Calculated properties

r²SCAN+D3(BJ)-ATM run on Rb2HOCl (space group P21/m) finished: lowest optical phonon at the zone centre (negative if imaginary) = 43.39 cm⁻¹, mean electronic relative permittivity = 2.343, long-wavelength refractive index (mean over directions) = 1.531
DFT (PBEsol) run on SrSc2ZrO6 (space group P-3m1, no. 164) finished: lowest optical phonon at the zone centre (negative if imaginary) = 65.25 cm⁻¹, mean electronic relative permittivity = 4.452, lattice thermal conductivity along the c axis at 300 K = 3.613 W/(m K), long-wavelength refractive index (mean over directions) = 2.110, birefringence (extraordinary less ordinary index) = 0.066
r²SCAN+rVV10 run on NbSn2S2Se4 (space group P3m1) finished: lowest optical phonon at the zone centre (negative if imaginary) = 20.80 cm⁻¹
PET-MAD-S 1.6 (machine-learned potential) run on Lu6P3TeSe2 (space group C2/m, no. 12) finished: lowest optical phonon at the zone centre (negative if imaginary) = 69.10 cm⁻¹
rVV10 run on Hg3As2I2 (space group P-1), on the lattice of Hg3Sb2I2 (remark: doubtful: it relaxed to a cell whose proportions differ from the given one's by over 8%) finished: lowest optical phonon at the zone centre (negative if imaginary) = 21.82 cm⁻¹
DFT-LDA run on B2AsN (space group P-4m2), at 8 GPa finished: lowest optical phonon at the zone centre (negative if imaginary) = 308.2 cm⁻¹
DFT (PBEsol) run on TiNb2Mn3 (space group P4/mmm), -1% uniaxial strain along [100] finished: lowest optical phonon at the zone centre (negative if imaginary) = 99.23 cm⁻¹
DFT (PBEsol) run on paratellurite (tellurium dioxide), -3% (110) biaxial strain, out-of-plane dimension fixed finished: lowest optical phonon at the zone centre (negative if imaginary) = 65.52 cm⁻¹, mean electronic relative permittivity = 6.449, long-wavelength refractive index (mean over directions) = 2.539; vs lab value: unstrained TeO2 (P41212): refractive index 2.26 (at 633 nm); unstrained TeO2 (alpha, tetragonal paratellurite, P41212): electronic permittivity 5.38 (single crystal, along c, 300 K, FT-IR reflectance)